compound & space group & case & functional & remark & magnetic moment per atom [μB/atom] & expt. \\
\hline
Na$_3$CrH$_6$ & C2/m, no. 12 & -1.5% (001) biaxial strain, out-of-plane dimension fixed & HSE06 hybrid DFT & - & 0.3 & - \\
MnCo$_5$Ga$_2$ & I4/mmm, no. 139 & - & r2SCAN meta-GGA & - & 1.3 & - \\
Co$_3$Si & Fm$\bar{3}$m, no. 225 & same cell size and shape as Ru$_3$Si & PBEsol+SOC & - & 1.1 & - \\
Mn$_4$NiC$_2$As & P$\bar{6}$m2, no. 187 & -0.8% (11$\bar{2}$0) biaxial strain & DFT (PBEsol) & - & 1.0 & - \\
L10 FeNi & P4/mmm, no. 123 & +2.4% strain applied along the [001] axis & r²SCAN-L & - & 1.6 & unstrained FeNi (alloy, Fm-3m): saturation moment per atom 1.64 μB (magnetic induction) \\
Ni$_3$Fe & Pmmn, no. 59 & -3% (001) biaxial strain & r2SCAN meta-GGA & - & 1.2 & unstrained Ni3Fe (Pm-3m): saturation moment per atom 1.183 μB (magnetic induction) \\
BaCo$_2$Cl$_6$ & P$\bar{3}$1m, no. 162 & - & HSE12 & - & 0.7 & - \\
epsilon-Co$_3$N & - & - & vdW-DF2 & - & 0.5 & - \\
TiCo$_7$ & P$\bar{6}$m2, no. 187 & - & PBEsol+SOC & doubtful & 1.0 & - \\
CaVO$_2$ & C2/m, no. 12 & - & TASK & - & 0.0 & - \\
CaUSi$_4$ & Cm, no. 8 & - & DFT (PBEsol) & not the ground state & 0.3 & - \\
TlNiAlF$_6$ & P312, no. 149 & +2.4% (0001) biaxial strain & mTASK & - & 0.2 & - \\
Ti$_8$Fe$_6$CoIr & I4/mmm, no. 139 & - & DFT (PBEsol) & - & 0.1 & - \\
RbTiBr$_3$ & P6$_3$/mmc, no. 194 & -0.8% (11$\bar{2}$0) biaxial strain & OFR2 & doubtful: the k-mesh, or the interpolation on it, may be too coarse & 0.3 & - \\
Ca$_4$RuO$_6$ & R$\bar{3}$c, no. 167 & -0.8% strain applied along the [0001] axis & HSE06 hybrid DFT & - & 0.2 & - \\
SrCrF$_6$ & R$\bar{3}$m, no. 166 & - & vdW-DF2 & - & 0.2 & - \\
HfV2Se6 & C2/m & - & rev-vdW-DF2 & - & 0.2 & - \\
FeCoPt & P6$_3$/mmc, no. 194 & under an applied pressure of 6 GPa & DFT-LDA & - & 1.6 & - \\
α-Fe & - & +3% (110) biaxial strain & OFR2 & - & 2.2 & unstrained Fe (bcc, Im-3m): saturation moment per atom 2.2 μB \\
MnPdNiGa & I$\bar{4}$m2, no. 119 & +2% (001) biaxial strain & TASK & - & 1.2 & - \\
MoVPt$_2$Te$_8$ & P2, no. 3 & - & r²SCAN+rVV10 & doubtful & 0.0 & - \\
Sr$_2$CoZnO$_2$S$_2$ & P3m1, no. 156 & - & HSE06 hybrid DFT & - & 0.4 & - \\
Hf$_2$ZrVN$_4$ & Pmmm, no. 47 & under an applied pressure of 6 GPa & r2SCAN meta-GGA & - & 0.3 & - \\
WIr$_2$Co & I4/mmm, no. 139 & moments aligned ↑↑↓↓ & r2SCAN meta-GGA & - & 0.0 & - \\